Computed values

Mg3TeO6 (magnesium orthotellurate) [R-3] by r2SCAN => κ_lat along the a axis at 300 K from the phonon Boltzmann equation in r2SCAN 8.38 W/m-K, lattice contribution to the thermal conductivity along b at 300 K (Boltzmann transport, r2SCAN meta-GGA) 8.38 W/m-K, c-axis lattice thermal conductivity at 300 K from the Boltzmann transport equation with r2SCAN 8.37 W/m-K, r2SCAN BTE mean free path Λ_50 at 50% thermal conductivity accumulation at 300 K 44.5 nm, direction-averaged phonon thermal conductivity of the isotopically pure crystal at 300 K from the Boltzmann transport equation with r2SCAN 8.47 W/m-K, 4-phonon to total scattering rate ratio for heat-carrying modes (phonon BTE, r2SCAN, 300 K) 5.3 %
ordered Sr0.5Ca0.5Ga2O4 [Imm2] by r2SCAN => κ_lat along the a axis at 300 K from the phonon Boltzmann equation in r2SCAN 1.64 W/m-K, lattice contribution to the thermal conductivity along b at 300 K (Boltzmann transport, r2SCAN meta-GGA) 1.54 W/m-K, c-axis lattice thermal conductivity at 300 K from the Boltzmann transport equation with r2SCAN 1.67 W/m-K, r2SCAN BTE mean free path Λ_50 at 50% thermal conductivity accumulation at 300 K 5.0 nm, direction-averaged phonon thermal conductivity of the isotopically pure crystal at 300 K from the Boltzmann transport equation with r2SCAN 1.62 W/m-K, 4-phonon to total scattering rate ratio for heat-carrying modes (phonon BTE, r2SCAN, 300 K) 24.1 %
clinopyroxene zinc metasilicate [C2/c] by r2SCAN => κ_lat along the a axis at 300 K from the phonon Boltzmann equation in r2SCAN 2.27 W/m-K, lattice contribution to the thermal conductivity along b at 300 K (Boltzmann transport, r2SCAN meta-GGA) 2.02 W/m-K, c-axis lattice thermal conductivity at 300 K from the Boltzmann transport equation with r2SCAN 4.97 W/m-K, r2SCAN BTE mean free path Λ_50 at 50% thermal conductivity accumulation at 300 K 6.7 nm, direction-averaged phonon thermal conductivity of the isotopically pure crystal at 300 K from the Boltzmann transport equation with r2SCAN 3.32 W/m-K, 4-phonon to total scattering rate ratio for heat-carrying modes (phonon BTE, r2SCAN, 300 K) 16.0 %
Cd3STe2 [P3m1] by r2SCAN+rVV10 => κ_lat along the a axis at 300 K from the phonon Boltzmann equation in r2SCAN 3.24 W/m-K, lattice contribution to the thermal conductivity along b at 300 K (Boltzmann transport, r2SCAN meta-GGA) 3.24 W/m-K, c-axis lattice thermal conductivity at 300 K from the Boltzmann transport equation with r2SCAN 2.85 W/m-K, r2SCAN BTE mean free path Λ_50 at 50% thermal conductivity accumulation at 300 K 73.7 nm, direction-averaged phonon thermal conductivity of the isotopically pure crystal at 300 K from the Boltzmann transport equation with r2SCAN 3.14 W/m-K, 4-phonon to total scattering rate ratio for heat-carrying modes (phonon BTE, r2SCAN, 300 K) 31.9 %
AgAlP2Se6 [C2] by r2SCAN+rVV10 => κ_lat along the a axis at 300 K from the phonon Boltzmann equation in r2SCAN 1.06 W/m-K, lattice contribution to the thermal conductivity along b at 300 K (Boltzmann transport, r2SCAN meta-GGA) 1.00 W/m-K, c-axis lattice thermal conductivity at 300 K from the Boltzmann transport equation with r2SCAN 0.46 W/m-K, r2SCAN BTE mean free path Λ_50 at 50% thermal conductivity accumulation at 300 K 27.8 nm, direction-averaged phonon thermal conductivity of the isotopically pure crystal at 300 K from the Boltzmann transport equation with r2SCAN 0.83 W/m-K, 4-phonon to total scattering rate ratio for heat-carrying modes (phonon BTE, r2SCAN, 300 K) 19.6 %
chalcopyrite As2BeSi [I-42d] by r2SCAN => κ_lat along the a axis at 300 K from the phonon Boltzmann equation in r2SCAN 123.45 W/m-K, lattice contribution to the thermal conductivity along b at 300 K (Boltzmann transport, r2SCAN meta-GGA) 123.45 W/m-K, c-axis lattice thermal conductivity at 300 K from the Boltzmann transport equation with r2SCAN 124.75 W/m-K, r2SCAN BTE mean free path Λ_50 at 50% thermal conductivity accumulation at 300 K 383.6 nm, direction-averaged phonon thermal conductivity of the isotopically pure crystal at 300 K from the Boltzmann transport equation with r2SCAN 125.09 W/m-K, 4-phonon to total scattering rate ratio for heat-carrying modes (phonon BTE, r2SCAN, 300 K) 13.9 %
ClLaTe [P4/nmm] by r2SCAN+rVV10 => κ_lat along the a axis at 300 K from the phonon Boltzmann equation in r2SCAN 4.59 W/m-K, lattice contribution to the thermal conductivity along b at 300 K (Boltzmann transport, r2SCAN meta-GGA) 4.59 W/m-K, c-axis lattice thermal conductivity at 300 K from the Boltzmann transport equation with r2SCAN 3.47 W/m-K, r2SCAN BTE mean free path Λ_50 at 50% thermal conductivity accumulation at 300 K 13.2 nm, direction-averaged phonon thermal conductivity of the isotopically pure crystal at 300 K from the Boltzmann transport equation with r2SCAN 4.30 W/m-K, 4-phonon to total scattering rate ratio for heat-carrying modes (phonon BTE, r2SCAN, 300 K) 8.0 %
Mg2CdO3 [P-3m1] by r2SCAN+rVV10 => κ_lat along the a axis at 300 K from the phonon Boltzmann equation in r2SCAN 12.65 W/m-K, lattice contribution to the thermal conductivity along b at 300 K (Boltzmann transport, r2SCAN meta-GGA) 12.65 W/m-K, c-axis lattice thermal conductivity at 300 K from the Boltzmann transport equation with r2SCAN 8.71 W/m-K, r2SCAN BTE mean free path Λ_50 at 50% thermal conductivity accumulation at 300 K 15.7 nm, direction-averaged phonon thermal conductivity of the isotopically pure crystal at 300 K from the Boltzmann transport equation with r2SCAN 11.74 W/m-K, 4-phonon to total scattering rate ratio for heat-carrying modes (phonon BTE, r2SCAN, 300 K) 7.1 %
ordered ZnSiSb0.5As1.5 [C2] by r2SCAN+rVV10 => κ_lat along the a axis at 300 K from the phonon Boltzmann equation in r2SCAN 16.75 W/m-K, lattice contribution to the thermal conductivity along b at 300 K (Boltzmann transport, r2SCAN meta-GGA) 16.42 W/m-K, c-axis lattice thermal conductivity at 300 K from the Boltzmann transport equation with r2SCAN 18.12 W/m-K, r2SCAN BTE mean free path Λ_50 at 50% thermal conductivity accumulation at 300 K 227.6 nm, direction-averaged phonon thermal conductivity of the isotopically pure crystal at 300 K from the Boltzmann transport equation with r2SCAN 17.69 W/m-K, 4-phonon to total scattering rate ratio for heat-carrying modes (phonon BTE, r2SCAN, 300 K) 10.5 %
Al2CS [I-42d] by r2SCAN => κ_lat along the a axis at 300 K from the phonon Boltzmann equation in r2SCAN 62.12 W/m-K, lattice contribution to the thermal conductivity along b at 300 K (Boltzmann transport, r2SCAN meta-GGA) 62.12 W/m-K, c-axis lattice thermal conductivity at 300 K from the Boltzmann transport equation with r2SCAN 69.40 W/m-K, r2SCAN BTE mean free path Λ_50 at 50% thermal conductivity accumulation at 300 K 130.1 nm, direction-averaged phonon thermal conductivity of the isotopically pure crystal at 300 K from the Boltzmann transport equation with r2SCAN 65.73 W/m-K, 4-phonon to total scattering rate ratio for heat-carrying modes (phonon BTE, r2SCAN, 300 K) 5.4 %
CoPSe (cobalt phosphoselenide) [Pbca] by r2SCAN+rVV10 => κ_lat along the a axis at 300 K from the phonon Boltzmann equation in r2SCAN 28.38 W/m-K, lattice contribution to the thermal conductivity along b at 300 K (Boltzmann transport, r2SCAN meta-GGA) 28.91 W/m-K, c-axis lattice thermal conductivity at 300 K from the Boltzmann transport equation with r2SCAN 22.11 W/m-K, r2SCAN BTE mean free path Λ_50 at 50% thermal conductivity accumulation at 300 K 80.6 nm, direction-averaged phonon thermal conductivity of the isotopically pure crystal at 300 K from the Boltzmann transport equation with r2SCAN 28.94 W/m-K, 4-phonon to total scattering rate ratio for heat-carrying modes (phonon BTE, r2SCAN, 300 K) 2.5 %
CoAs2 (cobalt diarsenide) [P21/c] by r2SCAN => κ_lat along the a axis at 300 K from the phonon Boltzmann equation in r2SCAN 26.98 W/m-K, lattice contribution to the thermal conductivity along b at 300 K (Boltzmann transport, r2SCAN meta-GGA) 31.00 W/m-K, c-axis lattice thermal conductivity at 300 K from the Boltzmann transport equation with r2SCAN 29.42 W/m-K, r2SCAN BTE mean free path Λ_50 at 50% thermal conductivity accumulation at 300 K 67.0 nm, direction-averaged phonon thermal conductivity of the isotopically pure crystal at 300 K from the Boltzmann transport equation with r2SCAN 27.84 W/m-K, 4-phonon to total scattering rate ratio for heat-carrying modes (phonon BTE, r2SCAN, 300 K) 5.0 % [experiment: thermal conductivity 11.7 W/(m K) (polycrystal, 300 K, total thermal conductivity)]
AlNOZn [Pmc21] by r2SCAN => κ_lat along the a axis at 300 K from the phonon Boltzmann equation in r2SCAN 28.86 W/m-K, lattice contribution to the thermal conductivity along b at 300 K (Boltzmann transport, r2SCAN meta-GGA) 22.19 W/m-K, c-axis lattice thermal conductivity at 300 K from the Boltzmann transport equation with r2SCAN 25.91 W/m-K, r2SCAN BTE mean free path Λ_50 at 50% thermal conductivity accumulation at 300 K 177.3 nm, direction-averaged phonon thermal conductivity of the isotopically pure crystal at 300 K from the Boltzmann transport equation with r2SCAN 26.63 W/m-K, 4-phonon to total scattering rate ratio for heat-carrying modes (phonon BTE, r2SCAN, 300 K) 8.5 %
zinc blende magnesium telluride by r2SCAN+rVV10 => κ_lat along the a axis at 300 K from the phonon Boltzmann equation in r2SCAN 15.24 W/m-K, lattice contribution to the thermal conductivity along b at 300 K (Boltzmann transport, r2SCAN meta-GGA) 15.24 W/m-K, c-axis lattice thermal conductivity at 300 K from the Boltzmann transport equation with r2SCAN 15.24 W/m-K, r2SCAN BTE mean free path Λ_50 at 50% thermal conductivity accumulation at 300 K 122.5 nm, direction-averaged phonon thermal conductivity of the isotopically pure crystal at 300 K from the Boltzmann transport equation with r2SCAN 16.00 W/m-K, 4-phonon to total scattering rate ratio for heat-carrying modes (phonon BTE, r2SCAN, 300 K) 18.5 %
CuInMg2S4 [I-42m] by r2SCAN => κ_lat along the a axis at 300 K from the phonon Boltzmann equation in r2SCAN 8.88 W/m-K, lattice contribution to the thermal conductivity along b at 300 K (Boltzmann transport, r2SCAN meta-GGA) 8.88 W/m-K, c-axis lattice thermal conductivity at 300 K from the Boltzmann transport equation with r2SCAN 6.74 W/m-K, r2SCAN BTE mean free path Λ_50 at 50% thermal conductivity accumulation at 300 K 118.3 nm, direction-averaged phonon thermal conductivity of the isotopically pure crystal at 300 K from the Boltzmann transport equation with r2SCAN 8.23 W/m-K, 4-phonon to total scattering rate ratio for heat-carrying modes (phonon BTE, r2SCAN, 300 K) 16.3 %
BaN2Th [P63/mmc] by r2SCAN => κ_lat along the a axis at 300 K from the phonon Boltzmann equation in r2SCAN 4.73 W/m-K, lattice contribution to the thermal conductivity along b at 300 K (Boltzmann transport, r2SCAN meta-GGA) 4.73 W/m-K, c-axis lattice thermal conductivity at 300 K from the Boltzmann transport equation with r2SCAN 3.86 W/m-K, r2SCAN BTE mean free path Λ_50 at 50% thermal conductivity accumulation at 300 K 13.2 nm, direction-averaged phonon thermal conductivity of the isotopically pure crystal at 300 K from the Boltzmann transport equation with r2SCAN 4.45 W/m-K, 4-phonon to total scattering rate ratio for heat-carrying modes (phonon BTE, r2SCAN, 300 K) 8.0 %
Cl2SSr2 [P-3m1] by r2SCAN+rVV10 => κ_lat along the a axis at 300 K from the phonon Boltzmann equation in r2SCAN 1.46 W/m-K, lattice contribution to the thermal conductivity along b at 300 K (Boltzmann transport, r2SCAN meta-GGA) 1.46 W/m-K, c-axis lattice thermal conductivity at 300 K from the Boltzmann transport equation with r2SCAN 1.33 W/m-K, r2SCAN BTE mean free path Λ_50 at 50% thermal conductivity accumulation at 300 K 5.9 nm, direction-averaged phonon thermal conductivity of the isotopically pure crystal at 300 K from the Boltzmann transport equation with r2SCAN 1.42 W/m-K, 4-phonon to total scattering rate ratio for heat-carrying modes (phonon BTE, r2SCAN, 300 K) 12.3 %
Ca2P2Se6 [P21/c] by r2SCAN => κ_lat along the a axis at 300 K from the phonon Boltzmann equation in r2SCAN 0.96 W/m-K, lattice contribution to the thermal conductivity along b at 300 K (Boltzmann transport, r2SCAN meta-GGA) 0.99 W/m-K, c-axis lattice thermal conductivity at 300 K from the Boltzmann transport equation with r2SCAN 0.90 W/m-K, r2SCAN BTE mean free path Λ_50 at 50% thermal conductivity accumulation at 300 K 18.8 nm, direction-averaged phonon thermal conductivity of the isotopically pure crystal at 300 K from the Boltzmann transport equation with r2SCAN 0.92 W/m-K, 4-phonon to total scattering rate ratio for heat-carrying modes (phonon BTE, r2SCAN, 300 K) 13.3 %
tetradymite-type Bi2SeTe2 [R-3m] by r2SCAN+rVV10 => κ_lat along the a axis at 300 K from the phonon Boltzmann equation in r2SCAN 2.44 W/m-K, lattice contribution to the thermal conductivity along b at 300 K (Boltzmann transport, r2SCAN meta-GGA) 2.44 W/m-K, c-axis lattice thermal conductivity at 300 K from the Boltzmann transport equation with r2SCAN 0.72 W/m-K, r2SCAN BTE mean free path Λ_50 at 50% thermal conductivity accumulation at 300 K 37.4 nm, direction-averaged phonon thermal conductivity of the isotopically pure crystal at 300 K from the Boltzmann transport equation with r2SCAN 1.87 W/m-K, 4-phonon to total scattering rate ratio for heat-carrying modes (phonon BTE, r2SCAN, 300 K) 8.0 % [experiment: thermal conductivity 1.35 W/(m K) (in the basal plane, 300 K, less the electrons' part, lattice part), thermal conductivity 0.013 W/(cm K) (300 K, lattice part, n-type)]
ordered SnTe0.25S0.75 [Pm] by r2SCAN+rVV10 => κ_lat along the a axis at 300 K from the phonon Boltzmann equation in r2SCAN 0.96 W/m-K, lattice contribution to the thermal conductivity along b at 300 K (Boltzmann transport, r2SCAN meta-GGA) 2.29 W/m-K, c-axis lattice thermal conductivity at 300 K from the Boltzmann transport equation with r2SCAN 0.57 W/m-K, r2SCAN BTE mean free path Λ_50 at 50% thermal conductivity accumulation at 300 K 9.3 nm, direction-averaged phonon thermal conductivity of the isotopically pure crystal at 300 K from the Boltzmann transport equation with r2SCAN 1.29 W/m-K, 4-phonon to total scattering rate ratio for heat-carrying modes (phonon BTE, r2SCAN, 300 K) 12.0 %
BiSe2 (bismuth diselenide) [C2/m] by r2SCAN+rVV10 => κ_lat along the a axis at 300 K from the phonon Boltzmann equation in r2SCAN 1.08 W/m-K, lattice contribution to the thermal conductivity along b at 300 K (Boltzmann transport, r2SCAN meta-GGA) 1.97 W/m-K, c-axis lattice thermal conductivity at 300 K from the Boltzmann transport equation with r2SCAN 0.74 W/m-K, r2SCAN BTE mean free path Λ_50 at 50% thermal conductivity accumulation at 300 K 15.8 nm, direction-averaged phonon thermal conductivity of the isotopically pure crystal at 300 K from the Boltzmann transport equation with r2SCAN 1.18 W/m-K, 4-phonon to total scattering rate ratio for heat-carrying modes (phonon BTE, r2SCAN, 300 K) 12.4 %
Na2O7Si2Zn2 [Ama2] by r2SCAN => κ_lat along the a axis at 300 K from the phonon Boltzmann equation in r2SCAN 2.61 W/m-K, lattice contribution to the thermal conductivity along b at 300 K (Boltzmann transport, r2SCAN meta-GGA) 2.17 W/m-K, c-axis lattice thermal conductivity at 300 K from the Boltzmann transport equation with r2SCAN 2.98 W/m-K, r2SCAN BTE mean free path Λ_50 at 50% thermal conductivity accumulation at 300 K 25.8 nm, direction-averaged phonon thermal conductivity of the isotopically pure crystal at 300 K from the Boltzmann transport equation with r2SCAN 2.60 W/m-K, 4-phonon to total scattering rate ratio for heat-carrying modes (phonon BTE, r2SCAN, 300 K) 15.8 %
orthorhombic Sr2Si [Pnma] by r2SCAN => κ_lat along the a axis at 300 K from the phonon Boltzmann equation in r2SCAN 1.39 W/m-K, lattice contribution to the thermal conductivity along b at 300 K (Boltzmann transport, r2SCAN meta-GGA) 1.65 W/m-K, c-axis lattice thermal conductivity at 300 K from the Boltzmann transport equation with r2SCAN 1.51 W/m-K, r2SCAN BTE mean free path Λ_50 at 50% thermal conductivity accumulation at 300 K 15.8 nm, direction-averaged phonon thermal conductivity of the isotopically pure crystal at 300 K from the Boltzmann transport equation with r2SCAN 1.53 W/m-K, 4-phonon to total scattering rate ratio for heat-carrying modes (phonon BTE, r2SCAN, 300 K) 9.0 %
Al2SeSi [I-42d] by r2SCAN+rVV10 => κ_lat along the a axis at 300 K from the phonon Boltzmann equation in r2SCAN 19.33 W/m-K, lattice contribution to the thermal conductivity along b at 300 K (Boltzmann transport, r2SCAN meta-GGA) 19.33 W/m-K, c-axis lattice thermal conductivity at 300 K from the Boltzmann transport equation with r2SCAN 18.15 W/m-K, r2SCAN BTE mean free path Λ_50 at 50% thermal conductivity accumulation at 300 K 127.0 nm, direction-averaged phonon thermal conductivity of the isotopically pure crystal at 300 K from the Boltzmann transport equation with r2SCAN 19.80 W/m-K, 4-phonon to total scattering rate ratio for heat-carrying modes (phonon BTE, r2SCAN, 300 K) 8.0 %
ordered Mg0.5Hg0.25Cd0.25S [I-42m] by r2SCAN => κ_lat along the a axis at 300 K from the phonon Boltzmann equation in r2SCAN 4.74 W/m-K, lattice contribution to the thermal conductivity along b at 300 K (Boltzmann transport, r2SCAN meta-GGA) 4.74 W/m-K, c-axis lattice thermal conductivity at 300 K from the Boltzmann transport equation with r2SCAN 2.11 W/m-K, r2SCAN BTE mean free path Λ_50 at 50% thermal conductivity accumulation at 300 K 16.4 nm, direction-averaged phonon thermal conductivity of the isotopically pure crystal at 300 K from the Boltzmann transport equation with r2SCAN 3.93 W/m-K, 4-phonon to total scattering rate ratio for heat-carrying modes (phonon BTE, r2SCAN, 300 K) 24.0 %
Tb2Te3 (terbium(III) telluride) [Fddd] by r2SCAN => κ_lat along the a axis at 300 K from the phonon Boltzmann equation in r2SCAN 2.07 W/m-K, lattice contribution to the thermal conductivity along b at 300 K (Boltzmann transport, r2SCAN meta-GGA) 2.29 W/m-K, c-axis lattice thermal conductivity at 300 K from the Boltzmann transport equation with r2SCAN 2.09 W/m-K, r2SCAN BTE mean free path Λ_50 at 50% thermal conductivity accumulation at 300 K 70.6 nm, direction-averaged phonon thermal conductivity of the isotopically pure crystal at 300 K from the Boltzmann transport equation with r2SCAN 2.16 W/m-K, 4-phonon to total scattering rate ratio for heat-carrying modes (phonon BTE, r2SCAN, 300 K) 5.3 %
O4SbZr [P-1] by r2SCAN => κ_lat along the a axis at 300 K from the phonon Boltzmann equation in r2SCAN 2.30 W/m-K, lattice contribution to the thermal conductivity along b at 300 K (Boltzmann transport, r2SCAN meta-GGA) 1.87 W/m-K, c-axis lattice thermal conductivity at 300 K from the Boltzmann transport equation with r2SCAN 1.89 W/m-K, r2SCAN BTE mean free path Λ_50 at 50% thermal conductivity accumulation at 300 K 10.4 nm, direction-averaged phonon thermal conductivity of the isotopically pure crystal at 300 K from the Boltzmann transport equation with r2SCAN 2.04 W/m-K, 4-phonon to total scattering rate ratio for heat-carrying modes (phonon BTE, r2SCAN, 300 K) 18.4 %
Ca2Nb2O7 (calcium pyroniobate) [P-1] by r2SCAN => κ_lat along the a axis at 300 K from the phonon Boltzmann equation in r2SCAN 2.24 W/m-K, lattice contribution to the thermal conductivity along b at 300 K (Boltzmann transport, r2SCAN meta-GGA) 2.86 W/m-K, c-axis lattice thermal conductivity at 300 K from the Boltzmann transport equation with r2SCAN 1.70 W/m-K, r2SCAN BTE mean free path Λ_50 at 50% thermal conductivity accumulation at 300 K 8.0 nm, direction-averaged phonon thermal conductivity of the isotopically pure crystal at 300 K from the Boltzmann transport equation with r2SCAN 2.20 W/m-K, 4-phonon to total scattering rate ratio for heat-carrying modes (phonon BTE, r2SCAN, 300 K) 15.1 %
AgLaOTe [P4/nmm] by r2SCAN => κ_lat along the a axis at 300 K from the phonon Boltzmann equation in r2SCAN 1.73 W/m-K, lattice contribution to the thermal conductivity along b at 300 K (Boltzmann transport, r2SCAN meta-GGA) 1.73 W/m-K, c-axis lattice thermal conductivity at 300 K from the Boltzmann transport equation with r2SCAN 0.69 W/m-K, r2SCAN BTE mean free path Λ_50 at 50% thermal conductivity accumulation at 300 K 3.2 nm, direction-averaged phonon thermal conductivity of the isotopically pure crystal at 300 K from the Boltzmann transport equation with r2SCAN 1.38 W/m-K, 4-phonon to total scattering rate ratio for heat-carrying modes (phonon BTE, r2SCAN, 300 K) 13.0 %
CsLiTe2Zn [I-4m2] by r2SCAN+rVV10 => κ_lat along the a axis at 300 K from the phonon Boltzmann equation in r2SCAN 2.12 W/m-K, lattice contribution to the thermal conductivity along b at 300 K (Boltzmann transport, r2SCAN meta-GGA) 2.12 W/m-K, c-axis lattice thermal conductivity at 300 K from the Boltzmann transport equation with r2SCAN 1.25 W/m-K, r2SCAN BTE mean free path Λ_50 at 50% thermal conductivity accumulation at 300 K 15.3 nm, direction-averaged phonon thermal conductivity of the isotopically pure crystal at 300 K from the Boltzmann transport equation with r2SCAN 1.86 W/m-K, 4-phonon to total scattering rate ratio for heat-carrying modes (phonon BTE, r2SCAN, 300 K) 17.0 %
CdO3Zn2 [Cc] by r2SCAN => κ_lat along the a axis at 300 K from the phonon Boltzmann equation in r2SCAN 10.94 W/m-K, lattice contribution to the thermal conductivity along b at 300 K (Boltzmann transport, r2SCAN meta-GGA) 9.17 W/m-K, c-axis lattice thermal conductivity at 300 K from the Boltzmann transport equation with r2SCAN 10.52 W/m-K, r2SCAN BTE mean free path Λ_50 at 50% thermal conductivity accumulation at 300 K 57.1 nm, direction-averaged phonon thermal conductivity of the isotopically pure crystal at 300 K from the Boltzmann transport equation with r2SCAN 10.56 W/m-K, 4-phonon to total scattering rate ratio for heat-carrying modes (phonon BTE, r2SCAN, 300 K) 12.0 %
CdSO4 [Cmcm] by r2SCAN => κ_lat along the a axis at 300 K from the phonon Boltzmann equation in r2SCAN 2.73 W/m-K, lattice contribution to the thermal conductivity along b at 300 K (Boltzmann transport, r2SCAN meta-GGA) 1.32 W/m-K, c-axis lattice thermal conductivity at 300 K from the Boltzmann transport equation with r2SCAN 1.82 W/m-K, r2SCAN BTE mean free path Λ_50 at 50% thermal conductivity accumulation at 300 K 5.6 nm, direction-averaged phonon thermal conductivity of the isotopically pure crystal at 300 K from the Boltzmann transport equation with r2SCAN 1.96 W/m-K, 4-phonon to total scattering rate ratio for heat-carrying modes (phonon BTE, r2SCAN, 300 K) 30.0 %